Simulation summary

Crystal, Symmetry, expt., Theory, Volume per atom [Å^3/atom]
Rb6BaSi8O20, P4/mbm, -, r2SCAN, 16.0
GaAs5, Pna21, -, r2SCAN+rVV10, 23.5
Li2O2, Pnnm, Li2O2 (P63/mmc): volume 8.37 Å³/atom (diffraction), r2SCAN, 8.9
ordered Cs1.5Rb0.5PbSi, P-42c, -, HSE06, 45.1
ordered K0.5Li0.5VSi2O6, C2/m, -, r2SCAN+U, 11.7
RbCuO, Cmcm, RbCuO (I4/m): volume 22.12 Å³/atom (diffraction), r2SCAN+U, 23.4
CeHfO4, I41/a, -, r2SCAN, 12.4
Li2HfWN4, Pmn21, -, r2SCAN, 11.9
Te2Se, P21/c, -, r2SCAN, 34.8
Li2LaScCd2Sb2As2, P-3m1, -, PBEsol, 23.9
V2MnFe6Al3, Immm, -, r2SCAN, 11.3
PbNi2V2O8, I41cd, -, r2SCAN+U, 12.1
CaZr2NbIn2, P4/mmm, -, PBEsol, 22.6
AgAsS, Pnma, -, r2SCAN, 23.4
TbAlB4, Cmmm, -, r2SCAN, 10.2
KSr2Ir, R-3m, -, r2SCAN+rVV10, 44.8